Calculated properties

Q: What does GGA-PBE give for Co$_{5}$Ga$_{2}$P in Pbam, orthorhombic?
A: The formation energy per atom is -0.29 eV per atom.

Task: estimate the GGA-PBEsol result for Sr2HfPbO6 in Pmm2.
Answer: formation energy per atom -2.59 eV per atom

Q: What does r²SCAN give for ZrTaC$_{2}$ in P4/mmm, tetragonal?
A: The formation energy per atom is -0.90 eV per atom.

Task: estimate the GGA-PBEsol result for zirconium(IV) selenide in I4$_{1}$/amd, tetragonal.
Answer: formation energy per atom -1.20 eV per atom

Task: estimate the PW91 result for AuNi$_{3}$Sn$_{4}$ in P2/m, monoclinic.
Answer: formation energy per atom -0.12 eV per atom

Task: estimate the GGA-PBE result for TiWN$_{2}$ in P3m1, trigonal.
Answer: formation energy per atom -0.73 eV per atom

Q: What does SevenNet-0 (machine-learned potential) give for copper thiochromite in Fd-3m, cubic (starting from the Fd-3m phase)?
A: The formation energy per atom is -0.67 eV per atom.

Q: What does GGA-PBEsol give for HfSSe in P6$_{3}$mc, hexagonal (remark: doubtful: it includes the strain energy of another functional's geometry)?
A: The formation energy per atom is -1.35 eV per atom.

Task: estimate the GGA-PBEsol result for Sn$_{3}$Si in P3m1, trigonal.
Answer: formation energy per atom 0.15 eV per atom

Task: estimate the r²SCAN result for Pt3Fe2Ni in Pmm2 (remark: doubtful: it includes the strain energy of another functional's geometry).
Answer: formation energy per atom -0.25 eV per atom

Task: estimate the GGA-PBEsol result for Hg$_{2}$SSe in P3m1, trigonal.
Answer: formation energy per atom -0.18 eV per atom

Task: estimate the PBE+D3(BJ) result for Bi$_{2}$OTe$_{2}$ in P4/nmm, tetragonal.
Answer: formation energy per atom -0.51 eV per atom

Task: estimate the vdW-DF-C09 result for SnSi2O6 in C2.
Answer: formation energy per atom -2.29 eV per atom

Task: estimate the r²SCAN result for La$_{2}$Y$_{2}$Si$_{3}$ in P-6m2, hexagonal.
Answer: formation energy per atom -0.47 eV per atom

Q: What does MACE-MPA-0 (machine-learned potential) give for TiZrO$_{4}$ in R-3m, rhombohedral?
A: The formation energy per atom is -3.17 eV per atom.
In experiments on TiZrO4 (alloy, Pbcn), the formation enthalpy is -2024 kJ/mol (298 K, oxide-melt solution calorimetry).

Q: What does GGA-PBE give for Cs$_{2}$AgLaCl$_{6}$ in Fm-3m, cubic?
A: The formation energy per atom is -1.91 eV per atom.

Task: estimate the SCAN result for WMoSe$_{3}$Te in P3m1, trigonal (remark: doubtful: it includes the strain energy of another functional's geometry).
Answer: formation energy per atom -0.44 eV per atom

Task: estimate the PET-OMat-S (machine-learned potential) result for K$_{2}$Br$_{3}$ in R-3c, rhombohedral.
Answer: formation energy per atom -1.33 eV per atom

Task: estimate the GGA-PBEsol result for SrSc$_{2}$ZrO$_{6}$ in R32, rhombohedral.
Answer: formation energy per atom -3.33 eV per atom

Q: What does GGA-PBEsol give for In$_{2}$NP in R3m, rhombohedral?
A: The formation energy per atom is 0.06 eV per atom.

Task: estimate the GGA-PBEsol result for TaNbCN in P3m1, trigonal.
Answer: formation energy per atom -0.38 eV per atom

Task: estimate the PBE+D3(BJ) result for In2S3 in R-3m.
Answer: formation energy per atom -0.67 eV per atom
Experimentally, In2S3 (I41/amd) has a formation enthalpy of -355.6 kJ/mol (298 K).

Q: What does GGA-PBE give for Sc$_{2}$AlN$_{3}$ in P-3m1, trigonal?
A: The formation energy per atom is -1.62 eV per atom.

Q: What does PBE+D3(BJ) give for CdHgZnS$_{3}$ in P3m1, trigonal?
A: The formation energy per atom is -0.58 eV per atom.